ZrSn2Se6, sheet | LDA | E_vac − E_VBM: 6.27 eV
(11-20) BaCaAu2As2 surface [P-3m1, #164], slab thickness = 4.5 Å | r²SCAN | E_vac − E_VBM: 3.65 eV
(100) KAuCl2 surface [C2/m, #12], slab thickness = 8.1 Å | HSE06 | E_vac − E_VBM: 7.34 eV
(10-11) Hf2CN4 surface [P-3m1, #164], slab thickness = 11.3 Å | r²SCAN | E_vac − E_VBM: 5.74 eV
(100) Tl2MnSiSe4 surface [I-42m, #121], slab thickness = 11.9 Å | HISS (remark: not the ground state) | E_vac − E_VBM: 6.37 eV
(110) Pb3Se2Te surface [P2/m, #10], slab thickness = 3.8 Å | mBEEF | E_vac − E_VBM: 4.54 eV
(101) Ti6CSb2 surface [Fm-3m, #225], slab thickness = 4.8 Å | HISS | E_vac − E_VBM: 4.38 eV
dicopper tin trisulfide (Cu2SnS3) [Fdd2, #43], (010) face, slab thickness = 17.1 Å | HSE06 | E_vac − E_VBM: 5.56 eV [experiment: Cu2SnS3 (Cc): ionisation energy = 5.18 eV (powder, photoemission yield spectroscopy)]
(010) RbLiCdS2 surface [C2/m, #12], slab thickness = 6.3 Å | HSE06 | E_vac − E_VBM: 4.92 eV
(010) In3AsS3 surface [Cm, #8], slab thickness = 4.0 Å | HSE03 (remark: doubtful) | E_vac − E_VBM: 6.19 eV
Hf3TiS4Se4 [Pm, #6], 2D form, number of layers: 2 | r2SCAN+rVV10 | E_vac − E_VBM: 5.99 eV
Hf3Ti2S10, 2D form | HISS | E_vac − E_VBM: 7.19 eV
trilithium arsenide (Li3As) [P63/mmc, #194], (0001) face, slab thickness = 15.6 Å | PBEsol | E_vac − E_VBM: 2.96 eV
dibarium germanate (Ba2GeO4) [I4/mmm, #139], (001) face, slab thickness = 6.5 Å | r²SCAN | E_vac − E_VBM: 3.04 eV
(11-20) RbNiInCl6 surface [P312, #149], slab thickness = 12.7 Å | SOGGA | E_vac − E_VBM: 6.30 eV
Pt3S2Se4, sheet | r²SCAN | E_vac − E_VBM: 6.02 eV
CdInPSe, (11-20) film, about 8 Å thick (on the ordered crystal's own axes), with As for the outermost P | TASK | E_vac − E_VBM: 5.61 eV
(11-20) Pb2SnSeTe2 surface [P3m1, #156], slab thickness = 11.1 Å | HSE06 | E_vac − E_VBM: 4.82 eV
silver orthotellurate (Ag6TeO6) [R-3, #148], (11-20) face, slab thickness = 5.1 Å | r²SCAN | E_vac − E_VBM: 5.01 eV
strontium nickelate (SrNiO3) [P63mc, #186], (10-10) face, slab thickness = 13.9 Å | LDA+U | E_vac − E_VBM: 4.29 eV
InSiTe3 [P-31m, #162], 2D form, number of layers: 3 | LDA | E_vac − E_VBM: 5.34 eV
(001) MgY2F8 surface [C2/m, #12], slab thickness = 12.9 Å | r²SCAN | E_vac − E_VBM: 8.21 eV
Sn2GeS2Se4, bismuth atom occupying a tin lattice site (BiSn) in a sheet, with 7.14% bismuth | r²SCAN | E_vac − E_VBM: 6.23 eV
magnesium dicarbide (MgC2) [P42/mnm, #136], (110) face, slab thickness = 13.9 Å | MGGAC | E_vac − E_VBM: 6.89 eV